Computed values

r²SCAN+rVV10 shifted to the HSE06 gap run on strontium indium gallium selenide (Sr2InGaSe5) (Cmc21) finished: zero-frequency electronic refractive index = 2.57, high-frequency dielectric constant = 6.61, n(589 nm) = 2.87, Δn(λ → ∞) = 0.103, double refraction for 589 nm light = 0.215, optical absorption edge at 1 μm⁻¹ (direct transitions only) = 2.22 eV
r²SCAN+rVV10 shifted to the HSE06 gap run on cesium magnesium zinc chloride (Cs2MgZnCl6) (R-3m) finished: zero-frequency electronic refractive index = 1.75, high-frequency dielectric constant = 3.07, n(589 nm) = 1.77, Δn(λ → ∞) = 0.003, double refraction for 589 nm light = 0.003, ν_d = 46
r²SCAN shifted to the HSE06 gap with spin–orbit coupling run on potassium mercury telluride (K2Hg3Te2) (C2/m) finished: zero-frequency electronic refractive index = 3.56, high-frequency dielectric constant = 12.7, n(589 nm) = 3.82, Δn(λ → ∞) = 0.232, double refraction for 589 nm light = 1.607, optical absorption edge at 1 μm⁻¹ (direct transitions only) = 0.58 eV
r²SCAN+U shifted to the HSE06 gap run on monoclinic La2CoMnO6 finished: zero-frequency electronic refractive index = 2.42, high-frequency dielectric constant = 5.86, n(589 nm) = 2.62, Δn(λ → ∞) = 0.024, double refraction for 589 nm light = 0.027, optical absorption edge at 1 μm⁻¹ (direct transitions only) = 3.04 eV [expt.: electronic permittivity = 3.84 (monoclinic double perovskite, ceramic, 300 K, infrared reflectivity)]